Simulation summary

DFT-HSE06 gives ilmenite-type manganese(II) titanate a calculated least direct gap of 3.76 eV, a density of 4.63 g/cm³ and an energy above competing phases of -22 meV/atom. Experimentally, it has a density of 4.54 g/cm³ (pyrophanite, specific gravity of mineral).
DFT-HSE06 gives NaBa$_{2}$Sr$_{2}$SiS$_{4}$ in P$\bar{4}$2m, no. 111 a calculated least direct gap of 1.14 eV and a calculated band gap with spin-orbit coupling of 0.80 eV.
DFT-HSE06 gives Mg$_{6}$Ga$_{2}$O$_{9}$ in P$\bar{3}$1m, no. 162 a calculated least direct gap of 5.69 eV, a density of 4.37 g/cm³ and an energy above competing phases of 70 meV/atom.
DFT-HSE06 predicts that ZnBeGe2N4 in I-4 has a calculated least direct gap of 3.86 eV and a calculated band gap with spin-orbit coupling of 3.86 eV.
DFT-HSE06 gives Cs$_{12}$Ag$_{5}$BiCuV$_{5}$Te$_{24}$ in P1, no. 1 a calculated least direct gap of 1.48 eV and a calculated band gap with spin-orbit coupling of 1.23 eV.
DFT-r2SCAN gives CsTlMgSnO$_{4}$ in R3c, no. 161 a calculated least direct gap of 3.50 eV.
HSEsol gives La2GaAlO6 in R-3 a calculated least direct gap of 5.85 eV, a calculated band gap with spin-orbit coupling of 5.79 eV, a density of 7.09 g/cm³ and an energy above competing phases of 5 meV/atom.
HSE06+D3 gives TlGaO2(OH)2 in Pmn21 a calculated least direct gap of 2.45 eV, a calculated band gap with spin-orbit coupling of 2.44 eV, a density of 7.61 g/cm³ and an energy above competing phases of 58 meV/atom.
DFT-HSE06 predicts that La$_{6}$PtI$_{10}$ in P$\bar{1}$, no. 2 has a calculated least direct gap of 0.67 eV.
DFT-HSE06 gives Bi3Ga5O12 in C2/c a calculated least direct gap of 3.31 eV.
DFT-HSE06 predicts that wurtzite-derived beta-copper gallium oxide has a calculated least direct gap of 1.74 eV. In the lab, it shows a band gap of 1.47 eV (powder, diffuse reflectance absorption edge).
DFT-HSE06 gives Zn$_{2}$AlVN$_{4}$ in Pc, no. 7 a calculated least direct gap of 3.62 eV.
DFT-HSE06 gives Cr$_{2}$VBO$_{6}$ in Pna2$_{1}$, no. 33 a calculated least direct gap of 3.19 eV.
DFT-HSE06 predicts that KYPd$_{6}$Se$_{8}$ in Pm$\bar{3}$, no. 200 has a calculated least direct gap of 0.69 eV and a calculated band gap with spin-orbit coupling of 0.61 eV.
DFT-HSE06 predicts that argutite (germania) has a calculated least direct gap of 3.82 eV, a calculated band gap with spin-orbit coupling of 3.82 eV, a density of 6.25 g/cm³ and an energy above competing phases of -457 meV/atom. Measurements on it find a band gap of 4.68 eV (rutile), a band gap of 4.68 eV (rutile, 10 K, optical absorption) and a density of 6.28 g/cm³ (tetragonal, single crystal).
DFT-HSE06 predicts that CsRbSiTe3 in C2/m has a calculated least direct gap of 1.78 eV.
DFT-r2SCAN gives silver orthophosphate in P$\bar{4}$3m, no. 215 a calculated least direct gap of 1.54 eV.
DFT-r2SCAN predicts that Li$_{6}$PbCd$_{2}$O$_{6}$ in R$\bar{3}$, no. 148 has a calculated least direct gap of 2.97 eV.
DFT-HSE06 gives YBiO$_{4}$ in P2/c, no. 13 a calculated least direct gap of 2.21 eV and a calculated band gap with spin-orbit coupling of 2.19 eV.
DFT-HSE06 predicts that NaSrHfTaO$_{6}$ in P2$_{1}$, no. 4 has a calculated least direct gap of 5.10 eV and a density of 7.33 g/cm³.
DFT-HSE06 gives MgAl$_{2}$Te$_{4}$ in R$\bar{3}$m, no. 166 a calculated least direct gap of 1.39 eV.
DFT-HSE06 predicts that NaGaGeO$_{4}$ in R3, no. 146 has a calculated least direct gap of 5.07 eV and a calculated band gap with spin-orbit coupling of 5.07 eV.
DFT-r2SCAN gives gallium selenate in R$\bar{3}$, no. 148 a calculated least direct gap of 3.65 eV and a calculated band gap with spin-orbit coupling of 3.63 eV.
DFT-HSE06 gives Li3Zn4NbSe4S4 in P-4 a calculated least direct gap of 2.20 eV.